At the GGA-PBE level, Mn$_{3}$Nb$_{2}$TaB$_{3}$ [Pmma] shows a lattice constant a of 10.59 Å, a lattice constant b of 3.110 Å and a c-axis length of 6.129 Å.
According to HSEsol+SOC, NbP [I4$_{1}$md] ((001) biaxial strain, ε = -0.5%) (remark: doubtful: the step to a band edge, which was taken from another method's bands, may not hold here) has a calculated band-gap energy of 0.00 eV. In experiments on unstrained NbP (I41md), the band gap is 0 eV (a metal, no gap).
According to GGA-PBEsol, Mg$_{2}$AsI [R3m] (under uniaxial strain of +3% in the [11-20] direction, other dimensions fixed) has a lowest optical-branch frequency at the BZ center (negative for an imaginary mode) of 39.99 cm-1.
According to GGA-PBE, WNa$_{2}$F$_{4}$Cl$_{2}$ [P4/mmm] has a density of states N(E) averaged over approximately E$_{F}$ ± 0.2 eV of 0.870 states/eV per atom.
According to GGA-PBE, a two-dimensional crystal of NbSe$_{2}$ has a density of states N(E) averaged over approximately E$_{F}$ ± 0.2 eV of 0.905 states/eV per atom and a mean 2D Young's modulus of 77.53 N/m.
According to DFT-LDA, Ir$_{5}$La [P6/mmm] has a density of states N(E) averaged over approximately E$_{F}$ ± 0.2 eV of 1.319 states/eV per atom.
According to MACE-MPA-0 (machine-learned potential), MoVN$_{2}$ [R-3m] has a bulk elastic modulus of 253 GPa.
At the GW (G0W0 from PBE) level, CdMgPI [P3m1] ((0001) biaxial strain, ε = +1%) shows a calculated band-gap energy of 1.11 eV.
At the r2SCAN meta-GGA level, cubic Rb$_{2}$SiF$_{6}$ [Fm-3m] (uniaxial [001] strain of +0.5%) (remark: without LO-TO splitting) shows a top zone-centre optical mode of 726 cm-1. Experimentally, unstrained Rb2SiF6 (Fm-3m) has a highest zone-centre phonon of 732 cm⁻¹ (powder, infrared absorption in Nujol mull).
At the PET-OMat-S (machine-learned potential) level, HfTi4C2N3 [Imm2] (+2% biaxial strain in the (001) plane, other dimensions held) shows an energy relative to the unstrained structure of 15.90 meV per atom and an average of the two in-plane principal stresses (tension taken as positive) of 11.74 GPa.
At the PBE+D3(BJ) level, MoSnS$_{4}$ [Cm] (-4.5% (100) biaxial strain, out-of-plane dimension fixed) shows a density of states N(E) averaged over approximately E$_{F}$ ± 0.2 eV of 0.346 states/eV per atom, an energy relative to the unstrained structure of 48.86 meV per atom and an average of the two in-plane principal stresses (tension taken as positive) of -9.683 GPa.
At the GGA-PBEsol level, Hf2Ta [P3m1] (on the lattice of Ti2Ta) shows a mean nearest-neighbor separation of 2.762 Å and a mean radius of the first coordination shell around the hafnium site of 2.967 Å.
At the PET-MAD-S 1.6+D3(BJ) (machine-learned potential) level, B4 MgSe shows a V/N of 25.9 Å3/atom.
At the PBE+D3(BJ) level, SnSi$_{3}$O$_{8}$ [P2/m] (under +3.6% shear between [010] and [100]) shows a calculated direct gap E$_{g}$,dir of 2.855 eV.
At the GGA-PBEsol level, LuScO$_{3}$ [R-3c] shows a formation energy per atom of -3.49 eV atom⁻¹.
At the vdW-DF-cx level, low quartz (SiO$_{2}$) ((0001) biaxial strain, ε = -1.5%) shows a lowest optical-branch frequency at the BZ center (negative for an imaginary mode) of 133.4 cm-1.